YGaF6 in Fm-3m, No. 225 / PET-MAD-S 1.6 (machine-learned potential) / longitudinal sound speed in the polycrystalline material 6.566 km s⁻¹ / polycrystalline transverse sound velocity 3.390 km s⁻¹ / ΘD (elastic) 441.8 K
EuGe2-type BaSi2, -2.25% biaxial strain parallel to (11-20) / DFT-r2SCAN / density of states N(E) averaged over approximately EF ± 0.2 eV 0.319 states/eV per atom / Fermi velocity averaged over the Fermi surface 5.721 10⁵ m/s / direction-averaged Drude plasma frequency 3.780 eV / energy relative to the unstrained structure 9.562 meV/atom / mean biaxial stress (tension positive) -2.710 GPa
HgSe in Pnma, No. 62, -2.25% biaxial strain parallel to (100) / r2SCAN+D3(BJ) / atomic volume 27 Å³ per atom [lab value: unstrained HgSe (F-43m): volume = 28.15 Å³/atom (diffraction)]
SnSi4C in Imm2, No. 44, pressure: 12 GPa / DFT-PBEsol / atomic volume 17 Å³ per atom
Mg2Al2S3Te2 in P-3m1, No. 164, pressure: 4.5 GPa / HSE06+D3 (remark: without LO-TO splitting) / highest optical phonon frequency at Γ 606 cm^-1
WNbRuCu in P2/m, No. 10 / DFT-HSE06 (remark: without LO-TO splitting) / highest optical phonon frequency at Γ 254 cm^-1
ScNbV4 in F-43m, No. 216 / HSE12 / atomic volume 16 Å³ per atom
ordered ZnS0.5Se0.5 in I-42d, No. 122, -0.5% biaxial strain parallel to (110) / Stillinger-Weber (force field) / frequency of the lowest Γ-point optical mode (negative values denote imaginary frequencies) 124.0 cm^-1
TaAg2In in P4mm / DFT-HSE06 / atomic volume 18 Å³ per atom
K3SbTe4 in I-43m, No. 217 / DFT-PBEsol / K0 13 GPa
Co7Al in Fm-3m, No. 225 / DFT-PBEsol (remark: without LO-TO splitting) / highest optical phonon frequency at Γ 387 cm^-1
RhSn in P2_13, No. 198 / LDA (VWN) / density of states N(E) averaged over approximately EF ± 0.4 eV 0.391 states/eV per atom
WPt2SSe5 in P3m1, No. 156 / r2SCAN+rVV10 / atomic volume 21 Å³ per atom
CdCaTe2 in P4/mmm, No. 123 / PBEsol+D3(BJ) (remark: without LO-TO splitting) / highest optical phonon frequency at Γ 209 cm^-1
stannite Cu2CdSiTe4, -2% [100] uniaxial strain / DFT-PBEsol (remark: without LO-TO splitting) / highest optical phonon frequency at Γ 351 cm^-1
KRhF6 in R-3, No. 148 / SevenNet-0 (machine-learned potential) (remark: without LO-TO splitting) / highest optical phonon frequency at Γ 584 cm^-1